Computed values

| formula | space group | case | theory | remark | result | experiment |
|---|---|---|---|---|---|---|
| frohbergite (iron ditelluride) | - | - | rev-vdW-DF2 | doubtful | DOS within ~0.2 eV of E_F 0.119 states/eV per atom | - |
| ZrSnSe4 | - | freestanding sheet, in the unit cell of ZrSnS4 | r2SCAN meta-GGA | - | DOS within ~0.2 eV of E_F 0.138 states/eV per atom | - |
| Pb2Pd | I4/mmm | - | vdW-DF-C09 | - | DOS within ~0.2 eV of E_F 0.594 states/eV per atom; average v_F 8.001 10⁵ m/s; polycrystalline shear modulus in the Voigt-Reuss-Hill approximation 12.87 GPa; Young's modulus E in the Hill approximation 36.10 GPa; single-crystal elastic constant C11 92.69 GPa; single-crystal elastic constant C12 53.98 GPa | - |
| D019 yttrium trialuminide | - | (0001) in-plane biaxial strain of -3.6% | RPBE | doubtful | DOS within ~0.2 eV of E_F 0.470 states/eV per atom; E_strain 23.30 meV atom⁻¹ | - |
| TaZrTe4 | P2/m | - | optB86b-vdW | - | DOS within ~0.2 eV of E_F 0.550 states/eV per atom | - |
| strontium zirconium selenide | P63/mmc | under an applied pressure of 1 GPa | GGA-PBEsol | doubtful | DOS within ~0.2 eV of E_F 0.289 states/eV per atom | - |
| In2PSb | R3m | -1.5% uniaxial strain along [0001] | GGA-PBEsol | - | DOS within ~0.2 eV of E_F 0.046 states/eV per atom; E_strain 2.022 meV atom⁻¹; uniaxial tensile stress (negative in compression) -1.287 GPa | - |
| CaHg2Sb2 | I4/mmm | under an applied pressure of 4 GPa | WC | - | DOS within ~0.2 eV of E_F 0.465 states/eV per atom | - |
| CoCu3Al3 | Imm2 | - | TPSS | - | DOS within ~0.2 eV of E_F 0.378 states/eV per atom | - |
| HfZrTi2Si4 | Pm | (001) in-plane biaxial strain of +2.4% | GGA-PBE | - | DOS within ~0.2 eV of E_F 0.303 states/eV per atom; E_strain 15.18 meV atom⁻¹; mean in-plane normal stress in the tension-positive convention 5.942 GPa | - |
| FeZrF6 | Fm-3m | - | GGA-PBEsol | - | DOS within ~0.2 eV of E_F 0.798 states/eV per atom; near-E_F spin polarization -100 %; highest spin moment of any atom 3.692 μ_B | - |
| face-centered cubic gold | - | - | MS2 | - | DOS within ~0.2 eV of E_F 0.279 states/eV per atom; average v_F 13.52 10⁵ m/s; polycrystalline shear modulus in the Voigt-Reuss-Hill approximation 24.59 GPa; Young's modulus E in the Hill approximation 70.57 GPa; single-crystal elastic constant C11 198.1 GPa; single-crystal elastic constant C12 171.3 GPa | shear modulus 28 GPa (fcc, 293 K), Young's modulus 80 GPa (fcc, 293 K), C11 186 GPa (fcc), C12 162.98 GPa (single crystal, 296.5 K) |
| LiAuSn2 | P-3m1 | - | TPSS | - | DOS within ~0.2 eV of E_F 0.355 states/eV per atom; average v_F 9.762 10⁵ m/s | - |
| CoPt3AgCd3 | P4mm | - | WC | - | DOS within ~0.2 eV of E_F 0.795 states/eV per atom; near-E_F spin polarization -56.82 %; highest spin moment of any atom 1.608 μ_B | - |
| Ti2MnIr | P4/mmm | in the unit cell of Ti2MnCo | GGA-PBE | - | DOS within ~0.2 eV of E_F 0.210 states/eV per atom; average v_F 4.215 10⁵ m/s | - |
| NbV | Pm-3m | - | GGA-PBEsol | - | DOS within ~0.2 eV of E_F 1.788 states/eV per atom; average v_F 4.177 10⁵ m/s; polycrystalline shear modulus in the Voigt-Reuss-Hill approximation 22.31 GPa; Young's modulus E in the Hill approximation 64.34 GPa; single-crystal elastic constant C11 266.3 GPa; single-crystal elastic constant C12 144.6 GPa | NbV (alloy, Im-3m): shear modulus 39.7 GPa (Hill average of constants from in-situ neutron diffraction), Young's modulus 109.7 GPa (Hill average of constants from in-situ neutron diffraction) |